With r²SCAN+rVV10, we obtain for KMn2SnO6 (space group Ama2) a volume of 15.1 Å³/atom. Calculations on LuSc<sub>3</sub>O<sub>6</sub> (space group C2/c, monoclinic) with DFT (PBE) yield a volume of 13.3 Å³/atom. With r²SCAN+U, we obtain for Fr<sub>3</sub>MnO<sub>4</sub> (space group P2<sub>1</sub>/m, monoclinic) a volume of 24.3 Å³/atom. Calculations on Ba<sub>3</sub>Fe<sub>2</sub>TeO<sub>9</sub> (space group P6<sub>3</sub>mc, hexagonal) with r²SCAN+U yield a volume of 13.8 Å³/atom. Calculations on Al1 Dy1 Pt2 Si1 (space group P4/nmm, no. 129) with DFT (PBE) yield a volume of 17.9 Å³/atom. With DFT (r2SCAN), we obtain for CrFeNi<sub>2</sub> (space group P4<sub>2</sub>/mmc, tetragonal) a volume of 11.4 Å³/atom. With r²SCAN+D4, we obtain for SbPO<sub>3</sub>F<sub>2</sub> (space group P1, triclinic) a volume of 14.8 Å³/atom. With DFT (r2SCAN), we obtain for Sr<sub>2</sub>PdGe<sub>2</sub>O<sub>7</sub> (space group C2/c, monoclinic) a volume of 14.4 Å³/atom. With DFT (r2SCAN), we obtain for Cu4Mn7O16 (space group P2/m) a volume of 10.2 Å³/atom. With r²SCAN+rVV10, we obtain for GdRu<sub>2</sub>Si<sub>2</sub> (space group I4/mmm, tetragonal) a volume of 16.6 Å³/atom. Calculations on RbNb3S6 (space group P-62m) with r²SCAN+rVV10 yield a volume of 24.5 Å³/atom. With hybrid DFT (HSE06), we obtain for Y<sub>2</sub>NCl<sub>3</sub> (space group P2<sub>1</sub>/m, monoclinic) a volume of 23.9 Å³/atom. Experimentally, Y2NCl3 (C2/m) has a volume of 21.86 Å³/atom (diffraction).